Within PBE0, Al2Se3 in Imm2 is found to have a calculated lowest direct bandgap of 3.193 eV. In the lab, Al2Se3 (defect wurtzite, P63mc) shows a band gap of 3.1 eV (300 K).
Within hybrid DFT (HSE06), TiCr2SiC4 in P3m1 is found to have a lowest optical phonon frequency at Γ (imaginary shown as negative) of 130.3 cm-1.
Ru2AlSi2 in P-3m1 was studied in PBEsol+DMFT, where its largest paramagnetic-state d-shell local moment at long times equals 0.080 μB, its max. d-shell μ_inst equals 1.386 μB and its quasiparticle mass enhancement 1/Z equals 1.099.
Within DFT (r2SCAN), CaO2 in Pna2_1 (-3% biaxial strain parallel to (001)) is found to have a V/N of 12 Å^3/atom.
TaTi2C3 in P-6m2 was studied in hybrid DFT (HSE06), where its DOS near E_F (about ±0.4 eV) equals 0.335 states/eV per atom.
AgHg2AlTe4 in I-42m (at 3 GPa) was studied in DFT (PBEsol), where its calculated lowest direct bandgap equals 0.303 eV.
Within HSE03, TaIn2 in P4/mmm is found to have a DOS near E_F (about ±0.4 eV) of 0.354 states/eV per atom.
Sr2RuGa in R3m was studied in DFT (r2SCAN), where its DOS near E_F (about ±0.2 eV) equals 0.774 states/eV per atom and its avg. Fermi velocity v_F equals 3.961 10⁵ m/s.
Within DFT (PBEsol), ScPtCoIn in F-43m is found to have an elastic modulus C12 of 126.6 GPa, an elastic modulus C44 of 87.37 GPa, a largest atomic spin magnetic moment of 1.095 μB, a ν_VRH of 0.323, a longitudinal wave speed c_L in a polycrystal of 4.625 km s⁻¹ and a polycrystalline transverse sound velocity of 2.367 km s⁻¹.
Within B3PW91, Si2N2O in Cmc21 (-4.5% biaxial strain in the (010) plane) is found to have a calculated lowest direct bandgap of 7.764 eV.
Within DFT (PBEsol), Ba2MgSi in Amm2 is found to have a bulk modulus K of 23 GPa.
Within DFT (PBEsol), LiScAuGa in F-43m is found to have an elastic modulus C44 of 86.27 GPa, a ν_VRH of 0.272, a longitudinal wave speed c_L in a polycrystal of 4.535 km s⁻¹, a polycrystalline transverse sound velocity of 2.537 km s⁻¹ and a Θ_D (elastic) of 334.2 K.
monoclinic Y2O3 in C2/m (+3.38% shear strain between [100] and [010]) was studied in DD-RSH-CAM, where its calculated lowest direct bandgap equals 7.235 eV. In experiments on unstrained Y2O3 (cubic, Ia-3), the band gap is 5.6 eV.
Within DFT (PBEsol), Co2B in I4/mcm is found to have a magnetic moment of 0.6 μ_B/atom. Experiment gives it a net moment of 0.54 μB/atom (at a low temperature, by magnetometry, on a single crystal).
Within PET-MAD-S 1.6+D3(BJ) (machine-learned potential), Bi4Sb2Se3 in P-3m1 (remark: without LO-TO splitting) is found to have a maximum zone-center phonon frequency (no LO-TO splitting) of 161 cm-1.
Within optB86b-vdW, K2ScSbTe4 in P2/m is found to have a V/N of 34 Å^3/atom.
Within optB88-vdW, Ca3InO in Pm-3m is found to have a V/N of 23 Å^3/atom.
Within hybrid DFT (HSE06), BeAg2GeTe3Se in P1 is found to have an E_f of -0.3 eV/atom.
Within DFT (r2SCAN), CaTlInBr4 in Cm is found to have a V/N of 35 Å^3/atom.
Zr3W2 in I4/mmm was studied in DFT (r2SCAN), where its calculated VBM–CBM gap equals 0.0 eV.
Within DFT (PBEsol), Pd5Co in P4/mmm (keeping the Rh5Co lattice) is found to have an average nearest-neighbor distance of 2.588 Å and a mean Pd-site bond distance (CN = 12) of 2.658 Å.
Sr2CrNbO6 in C2/m was studied in HSE12 (remark: not the ground state; without LO-TO splitting), where its maximum zone-center phonon frequency (no LO-TO splitting) equals 873 cm-1.
K2ScO6Cl in Fm-3m was studied in SCAN+rVV10 (remark: doubtful), where its m_h* (harmonic average over directions) equals 1.622 m_e.
NbIr3 in P6_3/mmc (keeping the WIr3 lattice) was studied in PET-OMat-S (machine-learned potential) (remark: without LO-TO splitting), where its maximum zone-center phonon frequency (no LO-TO splitting) equals 222 cm-1.